GaAl3N4 (I-42m), -4.5% biaxial strain in the (100) plane, other dimensions held
functional: HSE06@PBE
calculated smallest direct gap: 4.611 eV
measured: Al0.75Ga0.25N (alloy, wurtzite, P63mc): band gap = 5.25 eV (film, 300 K, deep-UV photoluminescence)

ruarsite (RuAsS) (P21/c)
functional: hybrid DFT (HSE06)
calculated smallest direct gap: 2.028 eV

inverse perovskite Sr3NSb
functional: DFT (PBEsol)
calculated smallest direct gap: 0.184 eV
measured: optical gap = 1.15 eV (at an unstated temperature, by diffuse reflectance, on a powder)

half-Heusler NiScSb, -0.5% biaxial strain in the (111) plane
functional: hybrid DFT (HSE06)
calculated smallest direct gap: 1.665 eV

Zn2CaN2 (P-3m1)
functional: r²SCANh
calculated smallest direct gap: 1.935 eV
measured: band gap = 1.9 eV (crystalline Zn2CaN2, powder, 300 K, optical absorption)

sodium hexafluorophosphate (Fm-3m)
functional: GW (G0W0@PBEsol)
calculated smallest direct gap: 12.62 eV

ordered Ge0.5Si0.5C (P-4m2)
functional: hybrid DFT (HSE06)
calculated smallest direct gap: 2.638 eV

AlBAs2 (P-4m2)
functional: DFT (r2SCAN)
calculated smallest direct gap: 1.029 eV

lithium zirconium nitride (P-3m1), +1.6% biaxial strain in the (0001) plane
functional: DFT (r2SCAN)
calculated smallest direct gap: 2.875 eV

silver monoiodide (Fm-3m)
functional: PBE0
calculated smallest direct gap: 3.926 eV
measured: AgI (wurtzite, P63mc): band gap = 2.8 eV (300 K)

ScGaN2 (P3m1), on the lattice of ScInN2
functional: GW (G0W0@PBEsol)
calculated smallest direct gap: 2.160 eV

common salt, at 2 GPa
functional: HSE06@PBE
calculated smallest direct gap: 6.775 eV
measured: NaCl (Fm-3m) at ambient pressure: band gap = 8.5 eV

GaAl2N3 (I-4m2)
functional: HSE06@PBE
calculated smallest direct gap: 4.547 eV
measured: GaAl2N3 (alloy, P63mc): band gap = 4.87 eV (film, optical transmittance and reflectance)

β-sodium azide, -0.8% biaxial strain in the (0001) plane
functional: DFT (LDA)
calculated smallest direct gap: 4.288 eV

scheelite-type potassium tetraoxotechnetate(VII)
functional: B3LYP
calculated smallest direct gap: 5.089 eV

cubic cadmium difluoride, at 10 GPa
functional: DFT (LDA)
calculated smallest direct gap: 3.545 eV
measured: CdF2 (Fm-3m) at ambient pressure: smallest direct gap = 8.7 eV